| compound | symmetry | system | theory | remark | result | lab value |
|---|---|---|---|---|---|---|
| MgSiZn | P63/mmc, No. 194 | - | PET-OMat-S (machine-learned potential) | - | elastic stiffness coefficient c44 23.76 GPa; Poisson's ratio (Voigt–Reuss–Hill average) 0.264; aggregate compressional wave velocity VP 5.474 km/s; S-wave velocity of the polycrystalline material 3.098 km/s; θD^el 391.7 K | - |
| Mg2PdSr | Cmcm, No. 63 | - | BEEF-vdW | - | ΔHf -0.5 eV atom⁻¹ | - |
| HfN4VZr2 | Cm, No. 8 | uniaxial strain ε = +0.75% along [100] | HSE06 | - | mean density of states in a window of roughly ±0.4 eV centred on EF 0.187 states/eV per atom; largest local spin magnetic moment μ_spin 1.899 μB | - |
| Al7P6Sb | R3m, No. 160 | - | mBEEF | doubtful: it includes the strain energy of another functional's geometry | ΔHf -0.7 eV atom⁻¹ | - |
| Co2FeAl4 | I4mm | - | MACE-MPA-0 (machine-learned potential) | - | V/N 13 Å³/atom | - |
| Pd5Zr3 | P4/mmm, No. 123 | uniaxial strain ε = +1.5% along [110] | r2SCAN | - | V/N 18 Å³/atom | - |
| Ca2NiO6Pd | R-3, No. 148 | ordered, space group R-3, 0% unlike pairs | HSE06 | - | density 4.789 g/cm³; mean NN distance 1.988 Å; lattice constant a 5.218 Å; c 30.11 Å | - |
| cubic NbO3Sr | - | pressure: 10 GPa | optB86b-vdW | - | V/N 13 Å³/atom | NbO3Sr (Pnma) at ambient pressure: volume 13.07 Å³/atom (diffraction) |
| Ag3Au2Mg2Pd5 | Cm, No. 8 | pressure: 5 GPa | LAK | - | mean density of states in a window of roughly ±0.4 eV centred on EF 0.310 states/eV per atom | - |
| stannite Cu2CdSnS4 | I-42m | +1% uniaxial strain along [110] | SCAN0 | - | calculated lowest direct bandgap 1.988 eV | unstrained Cu2CdSnS4 (tetragonal, I-42m): band gap 1.4 eV |
| Cu8Ge | I4/mmm, No. 139 | pressure: 20 GPa | PET-MAD-S 1.6 (machine-learned potential) | - | V/N 11 Å³/atom | - |
| C3N3Ta4V2 | P3m1, No. 156 | - | r2SCAN+rVV10 | - | V/N 10 Å³/atom | - |